PtSn4 [Ccce] | r2SCAN | V/N 24.0 Å^3/atom; vs measured: volume 23.39 Å³/atom (diffraction)
LiLaMo2O8 [I-4], at 8 GPa | LAK | V/N 12.5 Å^3/atom
GaScYN3 [P3m1], -1% uniaxial strain along [11-20] | PBEsol | V/N 11.6 Å^3/atom
PbMnPAs [P3m1] | PBE | V/N 22.1 Å^3/atom
Ge2SiC [R3m], at 12 GPa | CHGNet 0.3.0 (machine-learned potential) | V/N 14.1 Å^3/atom
AlCuNBr [R3m] | PBE | V/N 18.3 Å^3/atom
Hf3NbO8 [Amm2], +0.75% biaxial strain in the (001) plane | CHGNet 0.3.0 (machine-learned potential) | V/N 11.3 Å^3/atom
HgCsBr3 [Pm-3m], -3% uniaxial strain along [111] | r2SCAN | V/N 35.0 Å^3/atom; vs measured: unstrained HgCsBr3 (Pm-3m): volume 38.42 Å³/atom (diffraction)
ordered Si0.5Ge0.5 [Pm], +2% biaxial strain in the (001) plane | GFN1-xTB (tight binding) | V/N 23.8 Å^3/atom
ordered Ba0.5Sr0.5Hf0.5Ti0.5O3 [P4/nmm], -0.75% biaxial strain in the (001) plane | CHGNet 0.3.0 (machine-learned potential) | V/N 13.5 Å^3/atom
WReSe4 [P-6m2] | rev-vdW-DF2 | V/N 20.4 Å^3/atom
PtSnTaS6 [P3m1], -1% uniaxial strain along [1-100] | rev-vdW-DF2 | V/N 20.3 Å^3/atom